Simulation summary

As measured, unstrained KLuS2 (R-3m) has a highest zone-centre phonon of 287 cm⁻¹ (single crystal, 300 K, Raman). We ran r²SCAN on potassium lutetium sulfide (R-3m, rhombohedral) (+3% biaxial strain parallel to (10-10)) (remark: without LO-TO splitting) and found that its highest optical phonon frequency at Γ is 277 cm-1.
We ran r²SCAN on thenardite (Na2SO4) (Fddd) (+3% biaxial strain in the (001) plane, other dimensions held) and found that its ⟨dNN⟩ is 1.725 Å, its shortest Na nearest-neighbour distance is 2.327 Å and its distance from Na to its farthest first-shell neighbor is 2.535 Å.
Measurements on MoWS4 (alloy, P63/mmc) find a smallest direct gap of 1.85 eV (photoluminescence). We ran PBE+D3(BJ) on MoWS4 (P-6m2) and found that its theoretical Eg^dir is 1.531 eV.
We ran PBEsol on C2HfSi (P3m1, trigonal) (remark: doubtful) and found that its εs is 17.4.
When InKSe2 (I-42d, tetragonal) (+1% biaxial strain parallel to (001)) is calculated with PBEsol+D3(BJ), the CBM effective mass is 0.26 m₀.
We ran PBEsol on AuSn3 (Pm-3m, cubic) (remark: doubtful) and found that its electronic DOS in a window of about ±0.2 eV centered on the Fermi energy is 0.378 states/eV per atom.
When Al4N3P (Cm, monoclinic) is calculated with r²SCAN, the formation enthalpy is -1.15 eV per atom.
When AlAsGaN (P3m1, trigonal) is calculated with PBEsol (remark: without LO-TO splitting), the highest optical phonon frequency at Γ is 657 cm-1.